How well do first-principles methods describe C5H6Cl2HgI2N2 (P-1)?

Volume: experiment: 16.75 Å³/atom (150 K, diffraction) | calculated: r²SCAN+rVV10 16.42 Å³/atom